Simulation summary

Crystal & Symmetry & Case & Method & Remark & Result & experiment \\
\hline
(11-20) Y$_4$CuZn$_2$Ga surface & R-3m & 7.4 Å slab & MACE-MPA-0 (machine-learned potential) & - & surface energy σ 1.0 J m-2 & - \\
KInGe$_2$O$_6$ & C2/c & Cl atom occupying an O lattice site (ClO) (site 2 of 3), on 1 of 24 sublattice sites & r2SCAN+D3(BJ)-ATM & - & substitution energy 3.3 eV & - \\
Sr$_2$Ag$_3$In$_6$ & P-62m & - & PET-MAD-S 1.6 (machine-learned potential) & - & lowest q = 0 optical phonon frequency ν$_{opt}$ (minus sign if imaginary) 41.76 cm⁻¹ & - \\
wurtz-kesterite Li$_2$CoSnS$_4$ & - & neutral Sn on the Li site (SnLi) (site 1 of 2), periodic cell with 32 atoms & DFT (PBEsol) & - & net spin magnetisation per cell 11 μB; highest spin magnetic moment among all atomic sites 1.982 μB & - \\
(11-20) MoSiC$_2$ surface & R3m & 6.2 Å slab & r2SCAN meta-GGA & - & work function φ 4.6 eV & - \\
ordered Hf$_{0.5}$Zr$_{0.375}$Ti$_{0.125}$ & Pmn2$_1$ & Y atom occupying a Zr lattice site (YZr) (site 1 of 2), on 1 of 12 sublattice sites & PET-MAD-S 1.6 (machine-learned potential) & - & substitution energy 0.4 eV & - \\
AlAsO4 & Cmmm & (100) surface, 6.0 Å film & vdW-DF3-opt1 & - & surface energy σ 2.1 J m-2 & - \\
SrIr2O6 & P-31m & - & rev-vdW-DF2 & - & electronic DOS in a window of about ±0.4 eV centered on the Fermi energy 0.705 states/eV per atom; spin polarization near the Fermi level 4.82 %; highest spin magnetic moment among all atomic sites 0.497 μB & - \\
BeCdGe$_2$As$_4$ & I-4 & - & LMBJ & - & conduction-band effective mass 0.24 m0 & - \\
Cd2Zn2SSe3 & R3m & As substituting for Se (next to 4 Zn), 1 in 12 & r2SCAN meta-GGA & doubtful: the moment doesn't fit the electron count, so bands are partly filled on this k-mesh & calculated largest energy gap near the Fermi level 0.999 eV; calculated gap between the highest occupied and lowest unoccupied levels 0.000 eV & - \\
(0 0 1) Mg$_5$YAg$_6$ surface & P2/m & 7.1 Å slab & DFT (PBEsol) & - & work function φ 4.0 eV & - \\
RuIr3 & P4/mmm & (110) surface, 9.5 Å film & r2SCAN+SOC & - & work function φ 5.4 eV & - \\
AgAlS$_2$ & P3m1 & - & PBE0 & - & calculated largest energy gap near the Fermi level 3.576 eV; calculated gap between the highest occupied and lowest unoccupied levels 3.576 eV & AgAlS2 (I-42d): band gap = 3.13 eV (single crystal, room-temperature gap) \\
(1 0 0) SrAg$_2$SbAs surface & P4/nmm & 9.2 Å slab & r2SCAN+SOC & - & work function φ 4.3 eV & - \\
ordered W$_{0.4}$Mo$_{0.6}$ & - & film, in (110) orientation,, ~9 Å thick, outermost Mo replaced by Nb & DFT (PBEsol) & - & average nearest-neighbor distance 2.672 Å; out-of-plane distance between the outermost atoms 6.755 Å; shortest interatomic distance between a substituted site and the remainder of the film 2.705 Å & - \\
IrCu$_2$O$_5$ & C2/c & Se atom occupying an O lattice site (SeO) (2-fold site), on 1 of 30 sublattice sites & r2SCAN meta-GGA & - & lattice parameter a 9.681 Å; unit-cell parameter b 5.410 Å; c 7.159 Å; average bond length at the dopant site (2 nearest neighbors) 2.313 Å; atomic volume change ΔΩ/Ω$_0$ 3.520 % & - \\
LiBa$_2$RuO$_6$ & Fm-3m & Sr atom occupying a Ba lattice site (SrBa), on 1 of 8 sublattice sites & HSE06 hybrid DFT & doubtful: it includes the strain energy of another functional's geometry & substitution energy -0.7 eV & - \\
(1 0 0) Ti$_6$RhNi$_5$ surface & C2/m & 12.7 Å slab & BEEF-vdW & - & electronic DOS in a window of about ±0.2 eV centered on the Fermi energy 1.209 states/eV per atom & - \\
(1 1 0) RhPt$_5$ surface & P4/mmm & 7.8 Å slab & r2SCAN+SOC & doubtful: it includes the strain energy of another functional's geometry & surface energy σ 2.1 J m-2 & - \\
Rb2ZrCl2I4 & C2/m & (001) surface, 12.8 Å film & r2SCAN meta-GGA & - & surface energy σ 0.1 J m-2 & - \\
SrCa$_3$Pt & Pm-3m & neutral Sr on the Pt site (SrPt), 40-atom simulation cell, with respect to the elemental phases & DFT (PBEsol) & - & ΔE$_f$ 4.5 eV & - \\
AgCd$_2$GaTe$_4$ & I-42m & - & DD-r2SCANH & - & calculated largest energy gap near the Fermi level 1.522 eV; calculated gap between the highest occupied and lowest unoccupied levels 1.522 eV & - \\
Ta$_3$NbV$_2$N$_3$ & P1 & - & MACE-MPA-0 (machine-learned potential) & - & transverse acoustic velocity v$_T$ in polycrystalline form 2.956 km/s; Debye temperature derived from elastic moduli 423.2 K & - \\
NbWMo2Se8 & Cm & neutral Se vacancy (site 2 of 8), 24-atom cell & rVV10 & - & electronic DOS in a window of about ±0.4 eV centered on the Fermi energy 0.453 states/eV per atom & - \\